Calculated properties

CsLi3TiS4 (R3m) was studied in HSEsol, where its calculated electronic band gap equals 4.00 eV. Within HSE, CsRb3CaCr3Br6Cl6 (R-3) is found to have a calculated electronic band gap of 2.13 eV. Within r²SCAN, IrMnBaO$_{6}$ (P$\bar{3}$1c) is found to have a calculated electronic band gap of 0.50 eV. GaBa$_{4}$LiSb$_{4}$ (P2$_{1}$) was studied in HSE06 with spin-orbit coupling, where its calculated electronic band gap equals 0.81 eV. AlGa$_{2}$Rh$_{5}$V$_{2}$ (R$\bar{3}$m) was studied in r²SCAN, where its calculated electronic band gap equals 0.00 eV. In experiments on Sc2ZnS4 (Fd-3m), the band gap is 2.07 eV (powder, diffuse reflectance). Within HSE, Sc$_{2}$ZnS$_{4}$ (P4/mmm) is found to have a calculated electronic band gap of 0.15 eV. Within r²SCAN, Mo$_{2}$Zn$_{3}$N$_{4}$ (R$\bar{3}$m) is found to have a calculated electronic band gap of 0.00 eV. Within r2SCAN+U, Hf$_{2}$NiSrO$_{6}$ (P2$_{1}$/m) is found to have a calculated electronic band gap of 3.06 eV.